tetragonal Cs2Pb2IBr5 [I4/mmm]; DFT (PBE); volume 44.7 Å³ per atom
high-temperature tetragonal NbPO5; DFT (PBE); volume 12.7 Å³ per atom [expt.: NbPO5 (P4/n): volume 11.97 Å³/atom (298 K, diffraction)]
tetragonal ZrTa2C3 [I4/mmm]; MACE-MPA-0 (machine-learned potential); volume 11.7 Å³ per atom
L12 PrPt3 [Pm-3m]; PET-OMat-S (machine-learned potential); volume 18.7 Å³ per atom
Bi2S2Se [P2/m]; PBE+D3(BJ); volume 26.3 Å³ per atom
orthorhombic Ga3AlN2P2 [Cmm2]; DFT-LDA; volume 14.9 Å³ per atom
B20 CoGe [P213]; DFT (PBE); volume 12.5 Å³ per atom
monoclinic Sb6Se2Te7 [C2/m]; rev-vdW-DF2; volume 31.6 Å³ per atom
monoclinic ZrSnS4 [P2/m]; PBE+D3(BJ); volume 22.3 Å³ per atom
tetragonal ordered CdS0.6Se0.4 [I-4m2]; DFT (PBEsol); volume 26.1 Å³ per atom
cubic AlSb [F-43m]; DFT (PBE); volume 30.1 Å³ per atom [expt.: volume 28.86 Å³/atom (diffraction)]
monoclinic MoAs2 [C2/m]; MACE-MPA-0 (machine-learned potential); volume 17.1 Å³ per atom [expt.: MoAs2 (C2): volume 16.77 Å³/atom (diffraction)]